Q: What does SevenNet-0+D3(BJ) (machine-learned potential) give for HfZrTi2O8 (Pmmm)?
A: The mean atomic volume is 12 Å^3/atom.

Q: What does PET-OMat-S (machine-learned potential) give for Ti₃Co (Pm3̄m, No. 221) (remark: doubtful: the cell and its end members may not have kept one structure)?
A: The enthalpy of mixing ΔH_mix with respect to pure Fm3̄m titanium and Fm3̄m cobalt is -61.76 meV/atom.

Q: What does DFT-PBEsol give for the (10-10) surface of Al2InGa3Sb6 (P31m) (6.6 Å film)?
A: The calculated lowest direct band-gap energy E_dir is 0.895 eV.

Q: What does DFT-PBE give for the (100) surface of NiSi (nickel monosilicide) (Pmmn, No. 59) (8.9 Å film)?
A: The WF is 4.8 eV.
In experiments on NiSi (Pnma), the work function is 4.84 eV (approximate value).

Q: What does DFT (LDA) give for a two-dimensional crystal of 1T-titanium diselenide (P3̄m1, No. 164) (2 layers)?
A: The cleaving energy is 0.3 J/m².

Task: estimate the DFT-r2SCAN result for Ni (Fm-3m).
Answer: mean atomic volume 11 Å^3/atom
Experiment gives it a volume of 10.94 Å³/atom (293 K, diffraction).

Q: What does DFT-PBE give for WSiC₂ (R3m, No. 160)?
A: The DOS near E_F (about ±0.4 eV) is 0.401 states/eV per atom.

Q: What does PBE+D3(BJ) give for neutral mercury on the selenium site (Hg_Se) in ordered HgS₀.₅Se₀.₅ (P3m1, No. 156) (under -3% of biaxial strain in the (0001) plane, 36-atom cell, from the pure elements) (remark: doubtful: it includes the strain energy of another functional's geometry)?
A: The E_f is 1.6 eV.

Task: estimate the DFT-PBE result for Cs2SrV4O12 (P4/mmm).
Answer: a-axis length 8.019 angstrom and length of lattice vector c 5.672 angstrom
When it is measured, a = 7.918, c = 5.578 Å (diffraction).

Task: estimate the DFT-PBE result for B₆AsP₂Sb₃ (P31m, No. 157).
Answer: mean atomic volume 15 Å^3/atom

Q: What does r²SCAN+D4 give for neutral interstitial hydrogen (Hᵢ) in cubic diamond (carbon) (32-atom cell, from the pure elements) (remark: doubtful: it includes the strain energy of another functional's geometry)?
A: The E_f is 4.9 eV.

Task: estimate the PBE0@PBE result for ferroelectric lithium tantalate (R3c, No. 161).
Answer: calculated largest energy gap near the Fermi level 6.348 eV and calculated HOMO-LUMO energy gap ΔE_HL 6.348 eV
Experimentally, it has a band gap of 4.8 eV.